Computed values

| Compound | Space group | System | Method | Remark | Result | experimental value |
|---|---|---|---|---|---|---|
| cadmium mercury zinc telluride (CdHgZnTe3) | No. 156 | - | Stillinger-Weber (force field) | - | isotropic shear modulus μ (Hill approximation) 17.92 GPa; Young's modulus (Voigt–Reuss–Hill average) 47.64 GPa; C11 76.82 GPa; C12 35.68 GPa; C13 30.86 GPa; C33 70.67 GPa | - |
| HfWCGe | R3m | - | MACE-MPA-0 (machine-learned potential) | - | isotropic shear modulus μ (Hill approximation) 62.69 GPa; Young's modulus (Voigt–Reuss–Hill average) 166.6 GPa; C11 288.9 GPa; C12 121.0 GPa; C13 102.6 GPa; C33 240.5 GPa | - |
| zirconium tungsten molybdenum nitride (ZrWMo4N6) | No. 156 | - | PET-MAD-S 1.6 (machine-learned potential) | - | isotropic shear modulus μ (Hill approximation) 171.5 GPa; Young's modulus (Voigt–Reuss–Hill average) 430.9 GPa; C11 445.8 GPa; C12 189.1 GPa; C13 206.5 GPa; C33 584.5 GPa | - |
| lead tin selenide (Pb4Sn3Se7) | No. 160 | - | MACE-MPA-0 (machine-learned potential) | - | isotropic shear modulus μ (Hill approximation) 20.80 GPa; Young's modulus (Voigt–Reuss–Hill average) 54.07 GPa; ΔE relative to the R-3m ordered structure (43% unlike pairs) -0.027 meV per atom; Poisson's ratio (Hill) 0.300; longitudinal wave speed c_L in a polycrystal 3.204 km s⁻¹; aggregate shear-wave velocity V_S 1.714 km s⁻¹ | - |
| Cd2HfGeO6 | R3 | - | PET-MAD-S 1.6 (machine-learned potential) | - | isotropic shear modulus μ (Hill approximation) 55.07 GPa; Young's modulus (Voigt–Reuss–Hill average) 148.3 GPa; C11 301.2 GPa; C12 157.3 GPa; C13 98.74 GPa; C33 197.1 GPa | - |
| Zn3SSeTe | No. 156 | - | PET-MAD-S 1.6 (machine-learned potential) | - | isotropic shear modulus μ (Hill approximation) 29.41 GPa; Young's modulus (Voigt–Reuss–Hill average) 75.64 GPa; C11 103.5 GPa; C12 38.15 GPa; C13 33.17 GPa; C33 114.0 GPa | - |
| Co3PtPdNi | Pmm2 | - | EAM (force field) | - | isotropic shear modulus μ (Hill approximation) 57.47 GPa; Young's modulus (Voigt–Reuss–Hill average) 156.7 GPa; Poisson's ratio (Hill) 0.363; longitudinal wave speed c_L in a polycrystal 4.713 km s⁻¹; aggregate shear-wave velocity V_S 2.183 km s⁻¹; Debye temperature from elastic constants 316.9 K | - |
| vanadium tantalum carbide (V2Ta3C5) | No. 12 | - | PET-MAD-S 1.6 (machine-learned potential) | - | isotropic shear modulus μ (Hill approximation) 149.4 GPa; Young's modulus (Voigt–Reuss–Hill average) 372.1 GPa; Poisson's ratio (Hill) 0.245; longitudinal wave speed c_L in a polycrystal 6.248 km s⁻¹; aggregate shear-wave velocity V_S 3.631 km s⁻¹; Debye temperature from elastic constants 550.9 K | - |
| Mg2ZrSiO6 | No. 146 | - | MACE-MPA-0 (machine-learned potential) | - | isotropic shear modulus μ (Hill approximation) 86.73 GPa; Young's modulus (Voigt–Reuss–Hill average) 215.9 GPa; C11 318.1 GPa; C12 128.6 GPa; C13 58.12 GPa; C33 201.0 GPa | - |
| CsCl-type ScAl | - | - | MACE-MPA-0 (machine-learned potential) | - | isotropic shear modulus μ (Hill approximation) 54.36 GPa; Young's modulus (Voigt–Reuss–Hill average) 134.4 GPa; C11 122.4 GPa; C12 66.50 GPa; C44 84.65 GPa; Poisson's ratio (Hill) 0.237 | - |
| lead strontium tin oxide (PbSrSn2O6) | No. 123 | - | DFT-r2SCAN | - | isotropic shear modulus μ (Hill approximation) 96.97 GPa; Young's modulus (Voigt–Reuss–Hill average) 244.2 GPa; C11 313.3 GPa; C12 96.41 GPa; C13 96.35 GPa | - |
| mercury zinc selenide (HgZn2Se3) | No. 71 | - | MACE-MPA-0 (machine-learned potential) | - | isotropic shear modulus μ (Hill approximation) 22.63 GPa; Young's modulus (Voigt–Reuss–Hill average) 60.29 GPa | - |
| zinc-blende GaSb | F-43m | - | DFT-PBEsol | - | isotropic shear modulus μ (Hill approximation) 31.17 GPa; Young's modulus (Voigt–Reuss–Hill average) 77.83 GPa; C11 80.95 GPa; C12 36.90 GPa; C44 39.33 GPa; Poisson's ratio (Hill) 0.248 | shear modulus = 34 GPa (polycrystal, 298 K), Young's modulus = 88 GPa (zincblende, isotropic polycrystal average), C11 = 89.7 GPa (302 K, ultrasonic pulse-echo), C12 = 40.4 GPa (single crystal, 298 K, adiabatic), C44 = 43.24 GPa (single crystal, 293 K, ultrasonic), Poisson's ratio = 0.248 (isotropic average of measured elastic constants) |
| Ga6Al2PAs7 | No. 156 | - | GFN1-xTB (tight binding) | - | isotropic shear modulus μ (Hill approximation) 29.40 GPa; Young's modulus (Voigt–Reuss–Hill average) 74.95 GPa; C11 101.5 GPa; C12 39.42 GPa; C13 24.50 GPa; C33 119.1 GPa | - |
| In3PAs2 | No. 156 | - | DFT-PBEsol | doubtful | isotropic shear modulus μ (Hill approximation) 26.15 GPa; Young's modulus (Voigt–Reuss–Hill average) 68.34 GPa; C11 98.01 GPa; C12 44.87 GPa; C13 33.51 GPa; C33 110.7 GPa | - |
| MgZr2N3Br | No. 123 | cell parameters taken from MgZr2N3I | PET-OMAD-S (machine-learned potential) | - | isotropic shear modulus μ (Hill approximation) 48.95 GPa; Young's modulus (Voigt–Reuss–Hill average) 117.4 GPa; C11 283.4 GPa; C12 110.7 GPa; C13 21.23 GPa; C33 30.19 GPa | - |